| crystal | space group | case | experimental value | theory | result |
|---|---|---|---|---|---|
| Sn2CdAg5 | Pmm2, #25 | [100] axis strained uniaxially by -1% | - | PBEsol | length of lattice vector a 4.695 Å; lattice parameter b 6.108 Å; unit-cell parameter c 5.229 Å; ρ 9.845 g/cm^3; mean nearest-neighbour distance 2.915 Å; minimum first-shell coordination distance d_min of Cd 2.924 Å |
| Ge3C2 | Cm, #8 | - | - | PBE | length of lattice vector a 19.45 Å; lattice parameter b 3.082 Å; unit-cell parameter c 4.867 Å; ρ 5.673 g/cm^3; mean nearest-neighbour distance 1.949 Å; lattice angle β of the conventional cell 103.9 ° |
| CoNi7Si4 | P-3m1 | at 5 GPa | - | PBE | length of lattice vector a 3.877 Å; unit-cell parameter c 9.876 Å; ρ 7.520 g/cm^3; mean nearest-neighbour distance 2.316 Å; average of the 14 shortest interatomic distances from the Co site 2.539 Å |
| GeSi3 | P3m1 | -2.4% biaxial strain in the (0001) plane | - | PBE | length of lattice vector a 3.803 Å; unit-cell parameter c 19.47 Å; ρ 3.205 g/cm^3; mean nearest-neighbour distance 2.353 Å; minimum first-shell coordination distance d_min of Si 2.341 Å; longest Si–neighbour distance in the first coordination sphere 2.420 Å |
| Pb3Fe8Ho | C2/c, #15 | - | - | PBE | length of lattice vector a 6.958 Å; lattice parameter b 15.92 Å; unit-cell parameter c 7.936 Å; lattice angle β of the conventional cell 114.5 ° |
| ZnCdTe2 | P3m1, #156 | - | - | PBE | length of lattice vector a 4.509 Å; unit-cell parameter c 7.454 Å; ρ 5.479 g/cm^3; mean nearest-neighbour distance 2.729 Å; minimum first-shell coordination distance d_min of Te 2.682 Å; longest Te–neighbour distance in the first coordination sphere 2.854 Å |
| CdCu2GeO4 | P-3m1, #164 | - | - | PBE+D3(BJ) | length of lattice vector a 3.072 Å; unit-cell parameter c 11.43 Å; ρ 6.683 g/cm^3; mean nearest-neighbour distance 2.070 Å |
| Rh2WTi | P4/mmm, #123 | -0.8% (001) biaxial strain | - | PBEsol | length of lattice vector a 2.760 Å; unit-cell parameter c 7.513 Å; ρ 12.70 g/cm^3; mean nearest-neighbour distance 2.706 Å; minimum first-shell coordination distance d_min of Ti 2.703 Å; longest Ti–neighbour distance in the first coordination sphere 2.760 Å |
| Cu3Co2 | R-3m, #166 | +1.5% (0001) biaxial strain | - | PBEsol | length of lattice vector a 2.507 Å; unit-cell parameter c 30.78 Å; ρ 9.169 g/cm^3; mean nearest-neighbour distance 2.504 Å; minimum first-shell coordination distance d_min of Cu 2.504 Å; longest Cu–neighbour distance in the first coordination sphere 2.530 Å |
| LSAO (SrLaAlO4) | I4mm, #107 | - | SrLaAlO4 (tetragonal, I4/mmm): density 5.93 g/cm³ | PBEsol | length of lattice vector a 3.755 Å; unit-cell parameter c 12.42 Å; ρ 6.021 g/cm^3; mean nearest-neighbour distance 2.076 Å |
| HfWS2Te2 | P-6m2, #187 | -3% (0001) biaxial strain | - | rev-vdW-DF2 | length of lattice vector a 3.420 Å; unit-cell parameter c 13.30 Å; ρ 8.399 g/cm^3; mean nearest-neighbour distance 2.635 Å; minimum first-shell coordination distance d_min of Hf 2.537 Å; longest Hf–neighbour distance in the first coordination sphere 2.537 Å |
| AlCdS2Cl | P2/m, #10 | P = 1.5 GPa | - | r2SCAN | length of lattice vector a 4.253 Å; lattice parameter b 3.432 Å; unit-cell parameter c 7.740 Å; ρ 3.577 g/cm^3; mean nearest-neighbour distance 2.430 Å; minimum first-shell coordination distance d_min of S 2.302 Å |
| AlFeLa2O6 | R-3, #148 | - | - | PBE | length of lattice vector a 5.488 Å; unit-cell parameter c 13.17 Å; ρ 6.625 g/cm^3; mean nearest-neighbour distance 2.032 Å |
| K2SeBr6 | Fm-3m | - | a = 10.38 Å (K2PtCl6 type (J1_1)) | PBEsol | length of lattice vector a 10.35 Å; ρ 3.811 g/cm^3; mean nearest-neighbour distance 2.807 Å |
| Al2Ga3InP2As4 | P1, #1 | - | - | PBEsol | length of lattice vector a 6.932 Å; lattice parameter b 6.932 Å; unit-cell parameter c 6.933 Å; ρ 4.514 g/cm^3; mean nearest-neighbour distance 2.412 Å |
| InGa | Aem2 | - | - | r2SCAN | length of lattice vector a 9.713 Å; lattice parameter b 4.922 Å; unit-cell parameter c 8.041 Å; ρ 6.377 g/cm^3; mean nearest-neighbour distance 2.685 Å; minimum first-shell coordination distance d_min of In 2.813 Å |
| Ti2SrCaO6 | Amm2, #38 | -2% (001) biaxial strain | - | r2SCAN | length of lattice vector a 7.580 Å; lattice parameter b 5.386 Å; unit-cell parameter c 5.626 Å; ρ 4.619 g/cm^3; mean nearest-neighbour distance 2.001 Å; minimum first-shell coordination distance d_min of Ti 1.851 Å |
| HgAg | P213, #198 | - | - | PBE | length of lattice vector a 5.525 Å; ρ 12.15 g/cm^3; mean nearest-neighbour distance 2.894 Å |
| SrCo2P2 | I4/mmm | -0.8% uniaxial strain along [001] | unstrained SrCo2P2 (I4/mmm): a = 3.776, c = 11.625 Å (synchrotron powder X-ray diffraction at 10 K) | PBEsol | length of lattice vector a 3.729 Å; unit-cell parameter c 11.36 Å; ρ 5.625 g/cm^3; mean nearest-neighbour distance 2.377 Å; minimum first-shell coordination distance d_min of Co 2.187 Å; longest Co–neighbour distance in the first coordination sphere 2.187 Å |
| KCo2In9 | P6/mmm | at 2 GPa | KCo2In9 (P6/mmm) at ambient pressure: a = 8.791, c = 4.236 Å (293 K, diffraction) | PBE | length of lattice vector a 8.771 Å; unit-cell parameter c 4.224 Å; ρ 7.024 g/cm^3; mean nearest-neighbour distance 2.791 Å; minimum first-shell coordination distance d_min of In 2.532 Å; longest In–neighbour distance in the first coordination sphere 3.283 Å |
| CaCoSi2O6 | C2/c | -2% uniaxial strain along [010] | CaCoSi2O6 (C2/c): a = 9.806, b = 8.952, c = 5.245 Å (powder X-ray diffraction, on the paper's own axes) | PBEsol | length of lattice vector a 9.943 Å; lattice parameter b 8.663 Å; unit-cell parameter c 5.206 Å; ρ 3.860 g/cm^3; mean nearest-neighbour distance 1.735 Å; minimum first-shell coordination distance d_min of Ca 2.310 Å |
| Ni3Pd | Fm-3m, #225 | P = 6 GPa | - | PBEsol | length of lattice vector a 5.665 Å; ρ 10.32 g/cm^3; mean nearest-neighbour distance 2.453 Å; minimum first-shell coordination distance d_min of Ni 2.453 Å; longest Ni–neighbour distance in the first coordination sphere 2.453 Å; volume change -2.713 % |
| Sc2InAl2N5 | R3m | - | - | PBEsol | length of lattice vector a 3.078 Å; unit-cell parameter c 37.70 Å; ρ 5.296 g/cm^3; mean nearest-neighbour distance 2.153 Å |
| Ti3SrBa2O9 | Amm2, #38 | - | - | PBEsol | length of lattice vector a 3.943 Å; lattice parameter b 5.617 Å; unit-cell parameter c 16.87 Å; ρ 5.776 g/cm^3; mean nearest-neighbour distance 2.075 Å |
| cubic TiS2 | Fd-3m | at 8 GPa | TiS2 (hexagonal, P-3m1) at ambient pressure: density 3.22 g/cm³ | PBE | length of lattice vector a 9.414 Å; ρ 3.566 g/cm^3; mean nearest-neighbour distance 2.390 Å; minimum first-shell coordination distance d_min of S 2.390 Å; longest S–neighbour distance in the first coordination sphere 2.390 Å; volume change -11.89 % |
| GeSb2S4 | R3m, #160 | - | - | r2SCAN+rVV10 | length of lattice vector a 3.836 Å; unit-cell parameter c 38.40 Å; ρ 4.524 g/cm^3; mean nearest-neighbour distance 2.640 Å; minimum first-shell coordination distance d_min of Sb 2.642 Å; longest Sb–neighbour distance in the first coordination sphere 2.897 Å |
| Cu4Ni2Co | Imm2, #44 | [010] axis strained uniaxially by +2.25% | - | PBE | length of lattice vector a 2.485 Å; lattice parameter b 3.718 Å; unit-cell parameter c 17.51 Å; ρ 8.839 g/cm^3; mean nearest-neighbour distance 2.463 Å; minimum first-shell coordination distance d_min of Co 2.449 Å |
| Cd2SeTe | P-6m2 | at 4.5 GPa | - | PBE | length of lattice vector a 4.082 Å; unit-cell parameter c 6.796 Å; ρ 7.305 g/cm^3; mean nearest-neighbour distance 2.879 Å; minimum first-shell coordination distance d_min of Te 2.960 Å; longest Te–neighbour distance in the first coordination sphere 2.960 Å |
| Mn3Fe3Sn2 | P-6m2 | - | - | PBE | length of lattice vector a 5.478 Å; unit-cell parameter c 4.273 Å; ρ 8.521 g/cm^3; mean nearest-neighbour distance 2.534 Å; minimum first-shell coordination distance d_min of Sn 2.743 Å; longest Sn–neighbour distance in the first coordination sphere 2.762 Å |
| As2AlB3N6 | P3m1 | - | - | PBE+D3(BJ) | length of lattice vector a 2.670 Å; unit-cell parameter c 21.12 Å; ρ 3.735 g/cm^3; mean nearest-neighbour distance 1.717 Å |
| PdBrCl | Cc, #9 | [100] axis strained uniaxially by +2% | - | rev-vdW-DF2 | length of lattice vector a 12.61 Å; lattice parameter b 3.841 Å; unit-cell parameter c 6.448 Å; ρ 4.828 g/cm^3; mean nearest-neighbour distance 2.375 Å; minimum first-shell coordination distance d_min of Pd 2.341 Å |
| RuCo4Si10 | I4/mmm | -2% biaxial strain in the (001) plane | - | PBE | length of lattice vector a 3.701 Å; unit-cell parameter c 28.68 Å; ρ 5.221 g/cm^3; mean nearest-neighbour distance 2.315 Å; minimum first-shell coordination distance d_min of Si 2.295 Å; longest Si–neighbour distance in the first coordination sphere 2.757 Å |